crystal; symmetry; case; method; theoretical band gap [eV]; observed
triclinic C16H11IO; P1; -; TM; 2.2; -
monoclinic Hf2Cr; C2/m; -; DFT-PBEsol; 0.0; -
orthorhombic Sn2SeTe; Pmn21; +2.4% strain along [100], no Poisson relaxation; hybrid DFT (HSE06); 1.1; -
trigonal V5S4Se6; P3m1; -3.6% [1-100] uniaxial strain; rev-vdW-DF2; 0.0; -
orthorhombic C10H4F2O2S; Pnma; P = 3 GPa; DD-PBE0; 5.3; -
MgLaCu2Sb2; P-3m1; -; DFT (LDA); 0.0; -
orthorhombic Ca3SiO; Imma; -1% [010] uniaxial strain; DFT (LDA); 0.0; unstrained Ca3SiO (Imma): band gap 0.87 eV (powder, diffuse reflectance)
SnS2; Fd-3m; +3.6% shear strain between [001] and [110]; hybrid DFT (HSE06); 2.0; unstrained SnS2 (hexagonal, P-3m1): band gap 2.3 eV
orthorhombic AuPd2Sn2; Pmma; -; DFT-PBEsol; 0.0; -
monoclinic PdCrSe4; P2/m; spin polarisation off; hybrid DFT (HSE06); 0.0; -
Ta4Se3S5; R3m; -; HSE06+D3(BJ); 0.0; -
orthorhombic Zr2MnCu; Immm; +3% biaxial strain in (001), no Poisson relaxation; DFT (r2SCAN); 0.0; -
rhombohedral TaNbRuCo3; R3m; -; DFT-PBEsol; 0.0; -
triclinic C2H7N3S2; P-1; -; DD-r²SCANH; 3.3; -
tetragonal Nb3Pt2; I4/mmm; -; DFT (LDA); 0.0; -
hexagonal GdPdAl; -; -; hybrid DFT (HSE06); 0.0; -